PBEsol run on CsRbLi₂I₄ in Imm2, -1% isotropic strain within the (100) plane finished: volume = 39.2 Å³ per atom
r2SCAN run on wurtzite boron arsenide in P6₃mc, under uniaxial strain of -1.5% in the [0001] direction finished: volume = 13.5 Å³ per atom [lab value: unstrained BAs (F-43m): volume = 13.63 Å³/atom (diffraction)]
r2SCAN run on RbIr₂As₂ in I4/mmm finished: volume = 22.7 Å³ per atom
PBEsol run on In₂BNP₂ in Cm finished: volume = 16.8 Å³ per atom